Calculations on Na6S5O (P31m) (-1.5% biaxial strain in the (0001) plane, other dimensions held) with DFT-PBEsol (remark: without LO-TO splitting) yield a highest zone-center phonon of 680 cm⁻¹.
Calculations on CoPt2NiSi4 (Pm) with SevenNet-0 (machine-learned potential) (remark: without LO-TO splitting) yield a highest zone-center phonon of 378 cm⁻¹.
Calculations on PbSi3C4 (P3m1) (+1.5% uniaxial strain along [11-20]) with DFT-PBE (remark: without LO-TO splitting) yield a highest zone-center phonon of 873 cm⁻¹.
With DFT-PBEsol, we obtain for WNi (P4/mmm) (-3.6% biaxial strain in the (001) plane, other dimensions held) (remark: without LO-TO splitting) a highest zone-center phonon of 281 cm⁻¹.
With DFT-PBEsol, we obtain for an ultrathin sheet of carbon (+2% uniaxial strain in its plane, at right angles to a shortest lattice vector, other dimensions held) (remark: without LO-TO splitting) a highest zone-center phonon of 1539 cm⁻¹.
Calculations on titanium mononitride (-1.5% biaxial strain in the (110) plane) with MEAM (force field) (remark: without LO-TO splitting) yield a highest zone-center phonon of 592 cm⁻¹.
Calculations on Cu2InAlO4 (P-3m1) with SevenNet-l3i5 (machine-learned potential) (remark: without LO-TO splitting) yield a highest zone-center phonon of 741 cm⁻¹.
With PET-OMat-S+D3(BJ) (machine-learned potential), we obtain for ordered W0.5Mo0.5Se2 (P-6m2) (+1.5% biaxial strain in the (0001) plane, other dimensions held) (remark: without LO-TO splitting) a highest zone-center phonon of 342 cm⁻¹.
Calculations on Sc2GaN3 (P-3m1) with PET-MAD-S 1.6 (machine-learned potential) (remark: without LO-TO splitting) yield a highest zone-center phonon of 696 cm⁻¹.
Calculations on ordered Cd0.5Zn0.5S (R3m) (-0.5% biaxial strain in the (10-10) plane) with DFT-PBEsol (remark: without LO-TO splitting) yield a highest zone-center phonon of 327 cm⁻¹.
With DFT-r2SCAN, we obtain for silver hydrogen fluoride (R-3m) (on the lattice of NaHF2) (remark: without LO-TO splitting) a highest zone-center phonon of 1820 cm⁻¹.
With PET-OMAD-S (machine-learned potential), we obtain for PbGeSTe (Pmm2) (on the lattice of PbSnSTe) (remark: without LO-TO splitting) a highest zone-center phonon of 162 cm⁻¹.
With MACE-MPA-0 (machine-learned potential), we obtain for AlNiCu (I4mm) (remark: without LO-TO splitting) a highest zone-center phonon of 291 cm⁻¹.
Calculations on ordered Al0.25Ga0.75P (P-43m) with DFT-PBEsol (remark: without LO-TO splitting) yield a highest zone-center phonon of 430 cm⁻¹.
With Tersoff (force field), we obtain for β-cristobalite silicon dioxide (Fd-3m) (-0.5% biaxial strain in the (111) plane) (remark: without LO-TO splitting) a highest zone-center phonon of 1249 cm⁻¹. Experiment gives unstrained SiO2 (P42/mnm) a highest zone-centre phonon of 966.2 cm⁻¹ (Raman).
With DFT-PBEsol, we obtain for LiRuIn2 (Fm-3m) (remark: without LO-TO splitting) a highest zone-center phonon of 346 cm⁻¹.
Calculations on ordered In0.5Al0.5P0.5Sb0.5 (Pmm2) (-3% uniaxial strain along [001]) with PET-OMAD-S+D3(BJ) (machine-learned potential) (remark: without LO-TO splitting) yield a highest zone-center phonon of 396 cm⁻¹.
Calculations on TaIr3 (Pm-3m) (on the lattice of CrIr3) with DFT-PBEsol (remark: without LO-TO splitting) yield a highest zone-center phonon of 222 cm⁻¹.
Calculations on InTe (P-6m2) with PET-OMat-S+D3(BJ) (machine-learned potential) (remark: without LO-TO splitting) yield a highest zone-center phonon of 201 cm⁻¹.
With DFT-PBEsol, we obtain for Si2CGe (I-42d) (-0.75% biaxial strain in the (100) plane) (remark: without LO-TO splitting) a highest zone-center phonon of 714 cm⁻¹.
With CHGNet 0.3.0 (machine-learned potential), we obtain for LaAu2 (P6/mmm) (remark: without LO-TO splitting) a highest zone-center phonon of 82 cm⁻¹.
Calculations on LiCaN (Pnma) (+2% biaxial strain in the (001) plane) with DFT-PBEsol (remark: without LO-TO splitting) yield a highest zone-center phonon of 602 cm⁻¹.
Calculations on selenium (P3121) (+2% uniaxial strain along [0001]) with PET-OMat-S+D3(BJ) (machine-learned potential) (remark: without LO-TO splitting) yield a highest zone-center phonon of 203 cm⁻¹. Experiment gives unstrained Se (trigonal, P3121) a highest zone-centre phonon of 233 cm⁻¹ (vibrational spectroscopy).
Calculations on Mg2SiO4 (Fd-3m) with MACE-MPA-0 (machine-learned potential) (remark: without LO-TO splitting) yield a highest zone-center phonon of 770 cm⁻¹. Measurements on it find a highest zone-centre phonon of 837 cm⁻¹ (spinel, powder, micro-Raman).